DFT results

According to DFT-LDA, the (010) surface plane of ordered Ge₀.₁₂₅Si₀.₈₇₅ in Cmm2 (H-passivated thin film, t = 19.0 Å) has a calculated smallest direct gap of 0.517 eV.

At the HSE06@PBE level, a thin film exposing the (110) face of NaCl (approximately 8 Å thick, with Li on the outermost Na sites) shows a calculated smallest direct gap of 5.828 eV.

At the DFT (PBE) level, rock-salt PbTe shows a calculated smallest direct gap of 0.756 eV. Experimentally, it has a smallest direct gap of 0.32 eV (rocksalt, 300 K).

According to hybrid DFT (HSE06), AgCuS in Cmcm has a calculated smallest direct gap of 1.209 eV. As measured, AgCuS (room-temperature orthorhombic (beta), Cmc21) has a band gap of 0.9 eV (optical diffuse reflectance).

According to hybrid DFT (HSE06), the (11-20) surface of layered hexagonal AlN in P63/mmc (6.6 Å film) has a calculated smallest direct gap of 3.082 eV. When AlN (F-43m) is measured, the smallest direct gap is 5.93 eV (film, spectroscopic ellipsometry).

At the HSE03 level, the (0001) surface plane of YbMg₂Sb₂ in P3̄m1 (7.4 Å thin film) (remark: 4f levels left out) shows a calculated smallest direct gap of 2.123 eV.

At the HSEsol level, an atomically thin sheet of MoSeTe in P6₃mc (3-layer stack) shows a calculated smallest direct gap of 0.683 eV.

According to HSE06+D3(BJ), the (112̄0) surface plane of ordered Ga₀.₆Al₀.₄P in R3m (5.8 Å thin film) has a calculated smallest direct gap of 1.246 eV.

According to HSE06@PBE, 3R-AgAlO₂ has a calculated smallest direct gap of 4.164 eV.

At the DFT (PBEsol) level, the (010) surface plane of ordered NbAs₀.₅P₀.₅ in Imm2 (3.4 Å thin film) (remark: doubtful: the gap is so narrow that the bands may be crossed or inverted) shows a calculated smallest direct gap of 0.071 eV.

According to HSE06@PBE, WSSe in Cm has a calculated smallest direct gap of 1.961 eV. Measurements on WSSe (alloy, P63/mmc) find an optical gap of 1.77 eV (1 layer, micro-photoluminescence peak).

At the GLLB-SC level, the (112̄0) surface plane of ordered CdS₀.₅Se₀.₅ in P3m1 (6.3 Å thin film) shows a calculated smallest direct gap of 3.487 eV.

According to DFT-LDA, the (110) surface plane of Y₂Sc₂InN₅ in I4/mmm (7.1 Å thin film) has a calculated smallest direct gap of 0.460 eV.

According to HSE06@PBE, ordered Sn₀.₅Ge₀.₅Se in Cmc2₁ has a calculated smallest direct gap of 0.539 eV.

According to HSE06@PBE, the (010) surface plane of Ca₂PbO₄ in Pbam (5.0 Å thin film) has a calculated smallest direct gap of 3.094 eV.

At the HSE06@PBE level, TlBiSeTe in R3m shows a calculated smallest direct gap of 0.432 eV.